With HSE06+D3, we obtain for SnVRh2 [I4/mmm] a volume of 14.6 Å³/atom. Experimentally, it has a volume of 15.04 Å³/atom (diffraction).
With revTPSS, we obtain for SrHfO3 [Pnma] a volume of 13.7 Å³/atom.